DFT results

Formula & Space group & System & Functional & Volume per atom [Å3/atom] & expt. \\
\hline
Ba4SSe3 & R-3m & - & PBEsol & 34.2 & - \\
Al$_2$Ga$_3$N$_4$P & Cm & (010) biaxial strain, ε = -1% & PET-OMat-S (machine-learned potential) & 12.6 & - \\
In3BiO7 & Cmcm & - & r2SCAN & 12.8 & - \\
Y$_2$HfN$_3$ (yttrium hafnium nitride) & P$\bar{3}$m1 & - & AM05 & 13.1 & - \\
SnGe & P63mc & +0.5% uniaxial strain along [0001] & GFN1-xTB (tight binding) & 28.3 & - \\
AgAuAl$_2$O$_4$ (silver gold aluminum oxide) & P$\bar{6}$m2 & under 2.5 GPa pressure & SCAN & 10.8 & - \\
Mn$_2$PdGe (manganese palladium germanide) & P4/mmm & - & HSE06 & 15.7 & - \\
MgTe (magnesium telluride) & P4$_2$/mnm & under 4 GPa pressure & LDA & 23.9 & MgTe (P63mc) at ambient pressure: volume = 32.42 Å³/atom (diffraction) \\